First-principles data

With HSE06@PBE, we obtain for As5P3O12 in P1, no. 1 a calculated bandgap energy of 4.2 eV.
Calculations on Na2TaNbO6 in R-3 with HSE06@PBE yield a calculated bandgap energy of 4.1 eV.
With LDA (VWN), we obtain for HfTe2 in P-3m1 (+1.2% uniaxial strain along [0001]) a calculated bandgap energy of 0.0 eV.
With r²SCAN, we obtain for VWCN in P3m1 (on the lattice of NbWCN) a calculated bandgap energy of 0.0 eV.
With HSE06@PBE, we obtain for GeCO4 in C2, no. 5 a calculated bandgap energy of 5.8 eV.
Experiment gives BN (F-43m) a band gap of 6.5 eV (cubic, 300 K). With HSE, we obtain for BN (boron nitride) in F-43m, no. 216 a calculated bandgap energy of 5.9 eV.
In experiments on PbFCl (P4/nmm) at ambient pressure, the band gap is 5.2 eV (single crystal, reflection spectroscopy). Calculations on matlockite PbFCl (pressure: 2 GPa) with AM05 yield a calculated bandgap energy of 3.4 eV.
Experiment gives Hf0.5Ti0.5O2 (orthorhombic, Pbcn) an optical gap of 3.42 eV (film, as deposited, indirect allowed transition, XPS Hf:Ti 0.48:0.52, optical absorption). With GGA-PBE, we obtain for ordered Hf0.5Ti0.5O2 in P21/m, no. 11 a calculated bandgap energy of 3.2 eV.